First-principles data

1. LaLuK2F8 in P4/mmm, 2 + 2 superlattice: SevenNet-l3i5 (machine-learned potential) formation energy -3.75 eV per atom
2. BiMg$_{2}$SbSr$_{2}$ in P4/nmm, periodic 2/2 multilayer: r²SCAN formation energy -0.80 eV per atom
3. CoInMgPt in P4/mmm, periodic 1/1 multilayer: DFT-LDA (remark: doubtful: it includes the strain energy of another functional's geometry) formation energy -0.30 eV per atom
4. BaGaSnH in P3m1: HSE formation energy -0.58 eV per atom
5. LiAu2 in Fd-3m: GGA-PBEsol formation energy -0.31 eV per atom
6. ordered GaP$_{0.5}$Sb$_{0.5}$ in Cm: PET-OMAD-S (machine-learned potential) formation energy -0.20 eV per atom
7. SnGeTe2, sheet: vdW-DF2 (remark: doubtful: it includes the strain energy of another functional's geometry) formation energy -0.02 eV per atom
8. C15 ZrMn2 in Fd-3m: PET-OMat-S (machine-learned potential) formation energy -0.24 eV per atom; vs measured: ZrMn2 (P63/mmc): formation enthalpy = -66.6 kJ/mol (high-temperature drop calorimetry)
9. Mo2Ag2CuAl3 in P4mm: HSE formation energy 0.14 eV per atom
10. PdRhAl4 in P4/mmm, 1 + 1 superlattice: RPA@r2SCAN formation energy -0.64 eV per atom
11. LuScH2Br4 in P-6m2, 1 + 1 superlattice: r2SCAN+D3(BJ) formation energy -1.74 eV per atom
12. MnS$_{2}$ in P-3m1: rev-vdW-DF2 formation energy -0.69 eV per atom; vs measured: MnS2 (Pa-3): formation enthalpy = -53.5 kcal/mol (298 K)